[HSE] Pb₂SrAs₂ (P3̄m1, #164): calculated smallest direct gap = 0.845 eV
[r2SCANh] K₄Mg₄As₂BiSb (I4mm, #107): calculated smallest direct gap = 1.765 eV
[CAM-B3LYP] SnSc₂GeSb₂Te₈ (Pm, #6): calculated smallest direct gap = 2.410 eV
[WC] Te (R3̄, #148): calculated smallest direct gap = 0.898 eV [observed: Te (P3121): band gap 0.33 eV]
[HSE] C54 Al₂Ru, +2% biaxial strain in (001), no Poisson relaxation: calculated smallest direct gap = 1.652 eV, energy relative to the unstrained cell = 13.87 meV/atom, mean in-plane stress, positive in tension = 7.724 GPa
[r²SCAN] Zn₃Hg₃CdSe₇ (R3m, #160): calculated smallest direct gap = 0.156 eV
[HSE] ZrSrBaS₄ (P2₁/m, #11), at the lattice parameters of BaSrTiS₄: calculated smallest direct gap = 3.233 eV
[WC] Ca3HfTiO7 (I4mm), at 16 GPa: calculated smallest direct gap = 2.218 eV
[CAM-B3LYP] Hg₂MgS₃ (Cc, #9), -2.4% uniaxial strain parallel to [010]: calculated smallest direct gap = 4.183 eV
[B1WC] SiGe₃N₄O₂ (P1, #1), biaxial ε∥ = +4.5%, (001) plane: calculated smallest direct gap = 4.125 eV
[evGW0@r2SCAN] Al₂Se₃ (Pna2₁, #33), +0.8% uniaxial strain parallel to [100]: calculated smallest direct gap = 2.088 eV [observed: unstrained Al2Se3 (wurtzite, P63mc): band gap 3.1 eV (298 K)]
[SCAN0] ZnCa₂NSb (P2₁/m, #11), biaxial ε∥ = -0.5%, (100) plane: calculated smallest direct gap = 2.202 eV
[HSE] AgAlO2 (Pna21): calculated smallest direct gap = 2.651 eV, median energy of the optical transitions = 10.03 eV
[DFT-LDA] Sc₂GeO₄ (R3̄m, #166), external pressure of 4.5 GPa: calculated smallest direct gap = 2.147 eV
[AM05] AlB₃As₄ (R3m, #160), +3% uniaxial strain parallel to [11̄00] (remark: doubtful: the gap is so narrow that the bands may be crossed or inverted): calculated smallest direct gap = 0.701 eV
[N12-SX] Cu₃Mg₂SbO₆ (R3̄c, #167), biaxial ε∥ = -1.6%, (101̄0) plane: calculated smallest direct gap = 2.657 eV
[HSE] CuNbO3 (P21/c), +0.8% biaxial strain in the (100) plane: calculated smallest direct gap = 1.912 eV, median energy of the optical transitions = 6.003 eV [observed: unstrained CuNbO3 (C2/m): smallest direct gap 2.09 eV (powder, diffuse reflectance)]
[DD-PBE0] Sr3V2O8 (R-3m), +1.5% uniaxial strain along [1-100]: calculated smallest direct gap = 6.287 eV [observed: unstrained Sr3V2O8 (R-3m): optical gap 3.75 eV (powder, diffuse reflectance edge)]
[GGA-PBEsol] β-Y2Si2O7 (C2/m): calculated smallest direct gap = 4.826 eV
[PBEsol+U] AgKRbP (P2₁/m, #11): calculated smallest direct gap = 1.179 eV
[HLE17] Ba2SnTiO6 (Fm-3m), -4.5% uniaxial strain along [110]: calculated smallest direct gap = 2.951 eV
[HSE] Zn₂HgCdMg₄Se₈ (Pm, #6): calculated smallest direct gap = 1.854 eV
[HSE] LaAlSe2 (Cm): calculated smallest direct gap = 1.059 eV, median energy of the optical transitions = 4.010 eV
[GGA-PBEsol] GaAl₆P₄As₃ (R3m, #160): calculated smallest direct gap = 1.639 eV